At the DFT (r2SCAN) level, Cr2BaP2 [I4/mmm, no. 139] shows an atomic volume of 20.6 Å³ per atom.
At the DFT (r2SCAN) level, CuLuSbF [P4/nmm, no. 129] shows a net spin moment of 0.00 μB per atom.
According to DFT (PBEsol), Tl3Na [Pm-3m, no. 221] has a density of 9.75 g/cm3 and a total DOS at the Fermi energy of 0.56 per eV per atom.
According to r2SCAN fit to orders, mean field, RuCrSr2O6 [R-3, no. 148] (transition: Curie) has a T_C^MFA (total-energy mapping) of 1029 K.
At the r2SCAN+U level, Mn2YLaO6 [R3, no. 146] shows an atomic volume of 11.8 Å³ per atom.
According to DFT (r2SCAN), TaAgS3 [Pmn21, no. 31] has a density of 6.93 g/cm3, a formation energy ΔE_cp relative to the most competing phases of 41 meV/atom and an atomisation energy per atom of 4.70 eV per atom. Experimentally, TaAgS3 (phase not stated) has a density of 6.82 g/cm³ (orthorhombic, layered).
According to DFT (PBE), CuKTe [P63/mmc, no. 194] has an atomic volume of 29.7 Å³ per atom. Experimentally, it has a volume of 28.57 Å³/atom (diffraction).
At the hybrid DFT (HSE06) level, NbLu2NaO6 [Pnnm, no. 58] shows a calculated smallest direct band-gap energy E_g,dir of 4.93 eV.
At the DFT (r2SCAN) level, GaLaGe [P-3m1, no. 164] shows a density of 6.56 g/cm3, a formation energy ΔE_cp relative to the most competing phases of 5 meV/atom, an atomisation energy per atom of 4.40 eV per atom and a total DOS at the Fermi energy of 0.22 per eV per atom.
At the DFT (r2SCAN) level, Bi5Cr3Cs [Amm2, no. 38] shows a maximum on-site magnetic moment of 3.46 μ_B, a μ_0M of 0.00 T, an absolute spin polarisation at the Fermi level of 0.0 % and an energy of the lowest non-ferromagnetic order relative to the ferromagnetic state of -118 meV per magnetic atom.
At the DFT (PBE) level, Cs6Te2S [P-3m1, no. 164] shows an atomic volume of 55.9 Å³ per atom.
According to DFT (PBE), CaCoSi2O6 [C2/c] has a net spin moment of 0.00 μB per atom.
At the HSE06+D3 level, BiCuSeBr2 [Cmcm] (no spin) shows an atomic volume of 23.8 Å³ per atom.
At the DFT (r2SCAN) level, MnSe [P4/nmm] shows a ΔH_f of -0.91 eV per atom. In the lab, MnSe (Fm-3m) shows a formation enthalpy of -156 kJ/mol (give or take 0.054, at 298 K, by Knudsen effusion).
At the r2SCAN+U level, CrTlO3 [P6322, no. 182] shows a ΔH_f of -1.52 eV per atom.
At the DFT (r2SCAN) level, CeNH [R-3m, no. 166] shows an atomic volume of 13.8 Å³ per atom.
According to DFT (r2SCAN), PaPtSn [F-43m] has a shear elastic modulus of 46 GPa and a Young's modulus (Y) of 121 GPa.
According to DFT (r2SCAN), BaGaSn [P63mc] has a density of 5.65 g/cm3, a formation energy ΔE_cp relative to the most competing phases of -4 meV/atom, an atomisation energy per atom of 3.38 eV per atom and a total DOS at the Fermi energy of 0.42 per eV per atom.
According to DFT (r2SCAN), Cl2O [I41/amd, no. 141] has a ΔH_f of 0.22 eV per atom.
At the a study of an altermagnet's splitting in HSE06 (with r2SCAN+U's k-mesh correction) level, GaMnCsF6 [Imma, no. 74] shows a HSE06-calculated average altermagnetic (AM) splitting of opposite-spin bands of 0.010 eV.
At the r2SCAN+U level, NiK3F6 [P4/m, no. 83] shows a ΔH_f of -2.63 eV per atom.
According to DFT (r2SCAN), OsRuTe4 [P21/c, no. 14] has a calculated smallest direct band-gap energy E_g,dir of 0.31 eV.
According to DFT (r2SCAN), ZnYCsSe3 [Cmcm, no. 63] has an atomic volume of 30.5 Å³ per atom. In the lab, ZnYCsSe3 (Cmcm) shows a volume of 29.82 Å³/atom (153 K, diffraction).
At the DFT (r2SCAN) level, AlNaC4 [P42/nnm, no. 134] shows a high-frequency dielectric constant ε_∞ (r2SCAN) of 2.90.
At the DFT (r2SCAN) level, W2MnB2 [Cmmm] shows a maximum on-site magnetic moment of 2.81 μ_B, a μ_0M of 0.00 T, an absolute spin polarisation at the Fermi level of 0.0 % and an energy of the lowest non-ferromagnetic order relative to the ferromagnetic state of -27 meV per magnetic atom.
According to r2SCAN+U, FeMgLiF6 [P312, no. 149] has an atomic volume of 11.1 Å³ per atom.
At the DFT (r2SCAN) level, trippkeite (CuAs2O4) shows a density of 4.41 g/cm3, a formation energy ΔE_cp relative to the most competing phases of -7 meV/atom and an atomisation energy per atom of 4.13 eV per atom. In experiments on it, the density is 4.49 g/cm³ (trippkeite, single crystal).
According to r2SCAN+U, Cs2NiF6 [Fm-3m] has a calculated energy gap of 2.95 eV.
According to DFT (r2SCAN), MgSiF6 [Fm-3m, no. 225] has a density of 2.84 g/cm3, a formation energy ΔE_cp relative to the most competing phases of 10 meV/atom and an atomisation energy per atom of 5.03 eV per atom.
According to a study of an altermagnet's splitting in HSE06 (with r2SCAN+U's k-mesh correction), Co4Mg2GeO8 [I4/mmm, no. 139] (remark: from a coarse k-mesh) has a HSE06-calculated average altermagnetic (AM) splitting of opposite-spin bands of 0.069 eV.
At the DFT (r2SCAN) level, NaN3 [R-3m] shows an atomic volume of 14.3 Å³ per atom.
According to DFT (PBE), defect pyrochlore CrNiRbF6 [Imma, no. 74] has a ΔH_f of -2.43 eV per atom.